Computed values

HISS+SOC run on Sn2S3Se in Pmn2_1 finished: calculated band gap = 1.86 eV
PBEsol+U run on CaEu2Zn2Ga in I4mm finished: calculated band gap = 0.00 eV
DFT (PBEsol) run on MgZn3Te4 in Amm2 finished: calculated band gap = 1.40 eV [lab value: MgZn3Te4 (alloy, F-43m): band gap = 2.4 eV (UV-vis-NIR transmittance)]
GW (G0W0@r²SCAN) run on RbTlAu2I4 in I222 finished: calculated band gap = 4.41 eV
TASK run on Cd4SSeTe2 in R3m finished: calculated band gap = 1.33 eV
DFT (r2SCAN) run on WAlO4 in C2/m, +1.5% shear strain between [100] and [010] finished: calculated band gap = 1.41 eV
PBEsol+DMFT run on Tl2PdCl3Br in Amm2, -1.6% uniaxial strain along [001] finished: calculated band gap = 0.88 eV
HSEsol run on SbNO in I2_12_12_1 finished: calculated band gap = 2.53 eV
DFT (PBEsol) run on InGa2BSb3P in Cm finished: calculated band gap = 0.00 eV
HSE03 run on TiWGe2Si2 in F222 finished: calculated band gap = 0.00 eV
TASK run on Ti2SnO6 in P-31m finished: calculated band gap = 2.95 eV
WC run on BaIrGe3 in I4mm finished: calculated band gap = 0.00 eV
r²SCANh run on α-PbBiVO5, at 2.5 GPa finished: calculated band gap = 3.59 eV
DD-PBE0 run on AlGaTe3 in Cmc2_1 finished: calculated band gap = 1.32 eV
hybrid DFT (HSE06) run on Co2SbAsSe2 in P21 finished: calculated band gap = 1.28 eV
hybrid DFT (HSE06) run on Ru2NiAl3 in P-3m1, +4.5% biaxial strain in the (0001) plane finished: calculated band gap = 0.00 eV